Simulation summary

- triclinic C$_6$H$_{16}$CoN$_{10}$O$_8$ (P-1): HSE06+D3 mean atomic volume 9 A^3/atom [measured: volume 8.76 Å³/atom (193 K, diffraction)]
- hexagonal TaCr$_6$Ge$_6$ (P6/mmm): DFT-PBEsol mean atomic volume 13 A^3/atom
- NbPt2Ni (I4/mmm): GAM mean atomic volume 15 A^3/atom
- tetragonal Be$_2$CdHgSe$_4$ (I-42m): DFT-PBEsol mean atomic volume 22 A^3/atom
- tetragonal LaMnIn$_5$ (P4/mmm), -0.5% biaxial strain in the (100) plane: DFT-PBEsol mean atomic volume 23 A^3/atom
- hexagonal LaZnP (P6$_3$/mmc): PET-OMAD-S (machine-learned potential) mean atomic volume 20 A^3/atom
- In2Al5Sb6As (R3m), -1.5% biaxial strain in the (0001) plane: PET-MAD-S 1.6 (machine-learned potential) mean atomic volume 29 A^3/atom
- Pt2AgCu4 (R3m): DFT-r2SCAN mean atomic volume 14 A^3/atom
- HgCd3Se2Te2 (R3m), -2% biaxial strain in the (10-10) plane: DFT-HSE06 mean atomic volume 32 A^3/atom
- orthorhombic In$_3$SbAs$_2$ (Imm2): DFT-r2SCAN mean atomic volume 31 A^3/atom
- triclinic Al$_3$GaP$_4$S$_{12}$Se$_4$ (P1), +1% biaxial strain in the (001) plane: DFT-PBEsol mean atomic volume 23 A^3/atom
- triclinic C$_{22}$H$_{24}$Te$_4$ (P-1): r2SCAN+D3(BJ) mean atomic volume 11 A^3/atom
- orthorhombic VW$_3$O$_8$ (Imm2): DFT-PBEsol mean atomic volume 11 A^3/atom
- Mg2STe (Fdd2): MS0 mean atomic volume 28 A^3/atom
- orthorhombic Cs$_2$Na$_2$HfSe$_4$ (C222): AM05 mean atomic volume 38 A^3/atom
- tetragonal YSc$_2$ZnN (P4/mmm): MACE-MPA-0 (machine-learned potential) mean atomic volume 19 A^3/atom
- MnFeF6 (R-3): DFT-r2SCAN (remark: not the ground state) mean atomic volume 14 A^3/atom
- monoclinic LaV$_2$O$_6$ (C2/m), -1.5% biaxial strain in the (010) plane: PET-OMat-S (machine-learned potential) mean atomic volume 16 A^3/atom
- Ru3Ir2PdNi6 (Pmm2): DFT-PBEsol mean atomic volume 12 A^3/atom
- orthorhombic SrNiPb$_2$ (Cmcm), at 4.5 GPa: vdW-DF-cx mean atomic volume 24 A^3/atom
- tetragonal CaCdO$_2$ (P4/mmm): DFT-PBEsol mean atomic volume 13 A^3/atom
- galena (PbS) (Fm-3m), +0.5% biaxial strain in the (110) plane: DFT-r2SCAN mean atomic volume 27 A^3/atom [measured: unstrained PbS (Fm-3m): volume 25.91 Å³/atom (150 K, diffraction)]
- orthorhombic SrPd$_5$Ge$_2$ (Immm), at 12 GPa: MACE-MPA-0 (machine-learned potential) mean atomic volume 17 A^3/atom
- rhombohedral cesium hexafluorobromate(V) (CsBrF$_6$) (R-3m): DFT-r2SCAN mean atomic volume 18 A^3/atom [measured: CsBrF6 (R-3): volume 17.48 Å³/atom (diffraction)]